{"formula": "BeCd3S4", "sg": "I-42m", "xc": "DSH", "calculated widest DOS gap near the Fermi level E_F [eV]": 3.196, "calculated energy gap between occupied and unoccupied states [eV]": 3.196}
{"formula": "In5Al3As8", "sg": "P222, orthorhombic", "case": "neutral Al vacancy (site 2 of 2), 32-atom cell", "xc": "DFT-r2SCAN", "calculated widest DOS gap near the Fermi level E_F [eV]": 0.842, "calculated energy gap between occupied and unoccupied states [eV]": 0.000}
{"formula": "ZrMo2O8", "sg": "P-3m1", "case": "Cu substituting for Mo, 25% Cu", "xc": "HSE06+D3(BJ)", "remark": "doubtful", "calculated widest DOS gap near the Fermi level E_F [eV]": 1.075}
{"formula": "LiNbO2", "sg": "R3m", "case": "Mo substituting for Nb, 1 in 13", "xc": "DFT (LDA)", "calculated widest DOS gap near the Fermi level E_F [eV]": 1.469, "calculated energy gap between occupied and unoccupied states [eV]": 0.000}
{"formula": "NaNbS6", "sg": "Cc, monoclinic", "case": "Cl dopant on a S site (site 1 of 6), 1 in 24", "xc": "DFT-PBEsol", "remark": "doubtful", "calculated widest DOS gap near the Fermi level E_F [eV]": 0.791}
{"formula": "GeSi2C3", "sg": "Cm, monoclinic", "xc": "EV93", "calculated widest DOS gap near the Fermi level E_F [eV]": 0.594, "calculated energy gap between occupied and unoccupied states [eV]": 0.594}
{"formula": "cubic tungsten(VI) oxide", "case": "Te dopant on a W site, 1 in 8", "experimental value": "WO3 (P21/c): band gap 2.8 eV (n-type)", "xc": "r²SCAN0", "calculated widest DOS gap near the Fermi level E_F [eV]": 2.642, "calculated energy gap between occupied and unoccupied states [eV]": 2.642}
{"formula": "gamma-tellurium dioxide", "case": "Bi dopant on a Te site, 1 in 8", "experimental value": "undoped TeO2 (α, P41212): optical gap 3.75 eV", "xc": "r²SCAN+D3(BJ)-ATM", "calculated widest DOS gap near the Fermi level E_F [eV]": 3.349, "calculated energy gap between occupied and unoccupied states [eV]": 0.000}
{"formula": "CuMnGaS3", "sg": "P1, triclinic", "case": "neutral Cu on the S site (next to 2 Cu, 1 Ga and 1 Mn), 36-atom cell", "xc": "DFT-HSE06", "remark": "doubtful", "calculated widest DOS gap near the Fermi level E_F [eV]": 1.057}
{"formula": "Cd3Zn2Se4Te", "sg": "Cm, monoclinic", "case": "neutral Se on the Cd site (site 2 of 3), 30-atom cell", "xc": "B1WC", "calculated widest DOS gap near the Fermi level E_F [eV]": 1.040, "calculated energy gap between occupied and unoccupied states [eV]": 1.040}
{"formula": "distrontium cerate", "sg": "Pbam, orthorhombic", "case": "Na dopant on a Sr site, 1 in 8", "xc": "DFT-PBEsol", "calculated widest DOS gap near the Fermi level E_F [eV]": 2.220, "calculated energy gap between occupied and unoccupied states [eV]": 0.000}
{"formula": "lanthanum stannate", "sg": "Fd-3m, cubic", "experimental value": "optical gap 3.93 eV (cubic, hydrothermal powder, 13 nm crystallites, from absorption edge, UV-vis diffuse reflectance)", "xc": "HISS", "calculated widest DOS gap near the Fermi level E_F [eV]": 5.342, "calculated energy gap between occupied and unoccupied states [eV]": 5.342}
{"formula": "Cd5HgSSe5", "sg": "R3, rhombohedral", "case": "neutral H interstitial, 24-atom cell", "xc": "DFT-HSE06", "remark": "doubtful: the moment doesn't fit the electron count, so bands are partly filled on this k-mesh", "calculated widest DOS gap near the Fermi level E_F [eV]": 0.865, "calculated energy gap between occupied and unoccupied states [eV]": 0.000, "cell spin magnetic moment [Bohr magnetons]": 0.750, "maximum local spin moment [Bohr magnetons]": 0.178}
{"formula": "Mg2Cd4SeTe5", "sg": "Pmm2", "case": "neutral Te vacancy (site 2 of 5), 24-atom cell", "xc": "DD-r²SCANH", "calculated widest DOS gap near the Fermi level E_F [eV]": 2.153, "calculated energy gap between occupied and unoccupied states [eV]": 2.153}
{"formula": "Ti2Sn3S10", "sg": "P-3m1, trigonal", "xc": "rVV10", "calculated widest DOS gap near the Fermi level E_F [eV]": 0.297, "calculated energy gap between occupied and unoccupied states [eV]": 0.297}
{"formula": "orthorhombic calcium titanium oxide", "case": "vanadium dopant on a Ti site, 1 in 8", "experimental value": "undoped CaTiO3 (perovskite, Pnma): band gap 3.5 eV (approximate)", "xc": "RS-DDH", "remark": "doubtful", "calculated widest DOS gap near the Fermi level E_F [eV]": 2.546}
{"formula": "NaNiO6I", "sg": "P312, trigonal", "case": "neutral I self-interstitial, 27-atom cell", "xc": "DD-RSH-CAM", "remark": "doubtful: the moment doesn't fit the electron count, so bands are partly filled on this k-mesh", "calculated widest DOS gap near the Fermi level E_F [eV]": 0.672, "calculated energy gap between occupied and unoccupied states [eV]": 0.000, "cell spin magnetic moment [Bohr magnetons]": 2, "maximum local spin moment [Bohr magnetons]": 1.560}
{"formula": "Al5P2Sb3", "sg": "I-4m2, tetragonal", "case": "Si dopant on a P site, 1 in 10", "xc": "DFT-r2SCAN", "calculated widest DOS gap near the Fermi level E_F [eV]": 1.065, "calculated energy gap between occupied and unoccupied states [eV]": 0.000}
{"formula": "ZrSi2C3", "sg": "Pmm2, orthorhombic", "xc": "DFT-HSE06", "calculated widest DOS gap near the Fermi level E_F [eV]": 0.846, "calculated energy gap between occupied and unoccupied states [eV]": 0.846}
{"formula": "ScInN2", "sg": "P1, triclinic", "case": "Hf dopant on a Sc site (site 3 of 3), 1 in 6", "xc": "DFT-HSE06", "calculated widest DOS gap near the Fermi level E_F [eV]": 2.436, "calculated energy gap between occupied and unoccupied states [eV]": 0.000}
{"formula": "SnPt2S4Se2", "sg": "P3m1, trigonal", "case": "Ge dopant on a Sn site, 1 in 4", "xc": "HSE06+D3(BJ)", "calculated widest DOS gap near the Fermi level E_F [eV]": 0.806, "calculated energy gap between occupied and unoccupied states [eV]": 0.806}
{"formula": "zircon-type ZrSiO4", "case": "Rh dopant on a Si site, 12.5% Rh", "experimental value": "undoped ZrSiO4 (body-centred tetragonal, I41/amd): band gap 6.5 eV (approximate)", "xc": "M05-2X", "calculated widest DOS gap near the Fermi level E_F [eV]": 6.046, "calculated energy gap between occupied and unoccupied states [eV]": 6.046, "cell spin magnetic moment [Bohr magnetons]": 1, "maximum local spin moment [Bohr magnetons]": 0.623}
{"formula": "Fr3K2AgSb2", "sg": "R-3m, rhombohedral", "case": "Te dopant on a Sb site, 1 in 8", "xc": "DFT-HSE06", "calculated widest DOS gap near the Fermi level E_F [eV]": 1.012, "calculated energy gap between occupied and unoccupied states [eV]": 0.000}
{"formula": "chalcopyrite copper indium telluride", "case": "Ti dopant on a Cu site, 1 in 8", "experimental value": "undoped CuInTe2 (chalcopyrite, I-42d): band gap 0.95 eV (298 K)", "xc": "r²SCANh", "remark": "doubtful: the moment doesn't fit the electron count, so bands are partly filled on this k-mesh", "calculated widest DOS gap near the Fermi level E_F [eV]": 0.731, "calculated energy gap between occupied and unoccupied states [eV]": 0.000, "cell spin magnetic moment [Bohr magnetons]": 2, "maximum local spin moment [Bohr magnetons]": 1.523}
{"formula": "wolframite nickel(II) tungstate", "case": "P dopant on a Ni site, 1 in 4", "experimental value": "undoped NiWO4 (monoclinic wolframite, P2/c): band gap 3.0 eV (powder, 300 K, optical absorption)", "xc": "DFT-HSE06", "remark": "not the ground state", "calculated widest DOS gap near the Fermi level E_F [eV]": 1.402, "calculated energy gap between occupied and unoccupied states [eV]": 1.402, "cell spin magnetic moment [Bohr magnetons]": 5, "maximum local spin moment [Bohr magnetons]": 1.768}
{"formula": "Hg3ZnTe4", "sg": "Amm2, orthorhombic", "xc": "DFT-HSE06", "calculated widest DOS gap near the Fermi level E_F [eV]": 0.414, "calculated energy gap between occupied and unoccupied states [eV]": 0.414}
{"formula": "silver aluminum oxide", "sg": "Pna21, orthorhombic", "experimental value": "band gap 2.95 eV (powder)", "xc": "HISS", "calculated widest DOS gap near the Fermi level E_F [eV]": 3.253, "calculated energy gap between occupied and unoccupied states [eV]": 3.253}
{"formula": "Lu2ScAlO6", "sg": "R3, rhombohedral", "xc": "DFT-HSE06", "calculated widest DOS gap near the Fermi level E_F [eV]": 5.832, "calculated energy gap between occupied and unoccupied states [eV]": 5.832}
{"formula": "HfGeO4", "sg": "I41/a", "case": "V substituting for Ge, 1 in 4", "xc": "HISS", "remark": "doubtful", "calculated widest DOS gap near the Fermi level E_F [eV]": 4.200}
{"formula": "Li2SnGeS4", "sg": "Cm, monoclinic", "case": "Bi dopant on a Sn site, 1 in 4", "xc": "DFT-HSE06", "calculated widest DOS gap near the Fermi level E_F [eV]": 1.406, "calculated energy gap between occupied and unoccupied states [eV]": 0.000}
{"formula": "Pt2S2SeTe", "sg": "P21/m, monoclinic", "case": "Cl dopant on a S site (site 1 of 2), 1 in 8", "xc": "HSE06+D3(BJ)", "calculated widest DOS gap near the Fermi level E_F [eV]": 0.318, "calculated energy gap between occupied and unoccupied states [eV]": 0.000}
{"formula": "GaAl3As4", "sg": "P3m1, trigonal", "case": "neutral Ga on the As site (site 7 of 8), 64-atom cell", "experimental value": "undoped Ga0.25Al0.75As (alloy, F-43m): band gap 2.0 eV (300 K, indirect, Schottky barrier photoresponse)", "xc": "r²SCAN+D4", "calculated widest DOS gap near the Fermi level E_F [eV]": 0.563, "calculated energy gap between occupied and unoccupied states [eV]": 0.000}